Task: estimate the GGA-PBEsol result for cubic Pd4HgIn3 (Im-3m).
Answer: calculated energy gap 0.0 eV

Q: What does GGA-PBEsol give for tetragonal Sc2Os (I4/mmm)?
A: The bulk resistivity at room temperature is 17 μΩ-cm.

Q: What does r²SCAN give for monoclinic Ru3Rh3Ge8 (C2)?
A: The atomic volume is 16 Å^3/atom.

Q: What does optB86b-vdW give for SnBrF (P21/m)?
A: The total magnetic moment per atom is 0.0 μB/atom.

Q: What does phonons alone in r2SCAN, at 300 K give for SrNiSi3 (I4mm)?
A: The r2SCAN electron mean free path at 300 K is 8.3 nm.

Task: estimate the GGA-PBEsol result for ZrCuP (Pnma) (wavelength: 633, thickness: 10).
Answer: CIE 1976 colour parameter b* 5, chroma C* 5, flat-surface absorptance averaged over the solar spectrum 47 %, T_vis (daylight, 10 nm thick film) 27 %, spectral width of the hyperbolic region 0.00 eV and polarization contrast in reflectance at 633 nm 7 points

Experiment gives C3N3Cl3 (Pmmn) a volume of 21.63 Å³/atom (diffraction).
Q: What does HSE06+D3 give for monoclinic 2,4,6-trichloro-1,3,5-triazine (C3N3Cl3) (C2/c)?
A: The atomic volume is 17 Å^3/atom.

Q: What does r2SCAN+rVV10 give for hexagonal thallium magnesium trichloride (TlMgCl3) (P63/mmc)?
A: The atomic volume is 24 Å^3/atom.